DFT results

Task: estimate the PBE+D3 result for CuPt-type InGaAs2.
Answer: formation energy per atom -0.3 eV atom⁻¹

As measured, Mg3P2 (Ia-3) has a formation enthalpy of -464.6 kJ/mol (298 K, relative to white phosphorus).
Q: What does r²SCAN give for Mg3P2 (space group P-3m1)?
A: The formation energy per atom is -0.8 eV atom⁻¹.

Q: What does MACE-MPA-0 (machine-learned potential) give for Co3Pd2Si10 (space group C2/m)?
A: The formation energy per atom is -0.4 eV atom⁻¹.

As measured, WN (P-6m2) has a formation enthalpy of -24.5 kJ/mol (δ, WC-type, 298 K).
Task: estimate the MS2 result for δ-tungsten mononitride (space group P-6m2).
Answer: formation energy per atom -0.1 eV atom⁻¹

Task: estimate the GGA-PBE result for InGaAl5As7 (space group Cm).
Answer: formation energy per atom -0.4 eV atom⁻¹

Task: estimate the SCAN result for LaCu2 (space group P6/mmm) (remark: doubtful: it includes the strain energy of another functional's geometry).
Answer: formation energy per atom -0.2 eV atom⁻¹

Q: What does PBE+U give for LiCo3Pt4O12 (space group Im-3)?
A: The formation energy per atom is -1.1 eV atom⁻¹.

Task: estimate the GGA-PBEsol result for In4O4TeSe (space group Cmmm).
Answer: formation energy per atom -1.0 eV atom⁻¹

Q: What does revPBE give for Au3NiSn4 (space group P-3m1)?
A: The formation energy per atom is -0.1 eV atom⁻¹.

Experimentally, GaSe (phase not stated) has a formation enthalpy of -38 kcal/mol (298 K).
Q: What does LDA give for gallium selenide (space group P63/mmc) (wurtzite starting geometry)?
A: The formation energy per atom is -0.3 eV atom⁻¹.

Task: estimate the GGA-PBEsol result for Au2MgGeS4 (space group I-42m).
Answer: formation energy per atom -0.4 eV atom⁻¹

Task: estimate the GGA-PBEsol result for rubidium germanium iodide (space group P21/m).
Answer: formation energy per atom -1.1 eV atom⁻¹

Q: What does r²SCAN give for Pb4CI4 (space group I4/mmm)?
A: The formation energy per atom is 0.0 eV atom⁻¹.

Task: estimate the GGA-PBEsol result for SnSi4C3Ge2 (space group I-4m2).
Answer: formation energy per atom 0.4 eV atom⁻¹

Task: estimate the GGA-PBE result for HfWGa6 (space group C2/m).
Answer: formation energy per atom -0.1 eV atom⁻¹

In experiments on TiCu (P4/nmm), the formation enthalpy is -19.2 kJ/mol (powder, high-temperature calorimetry).
Task: estimate the GGA-PBE result for TiCu (space group P-6m2).
Answer: formation energy per atom 0.1 eV atom⁻¹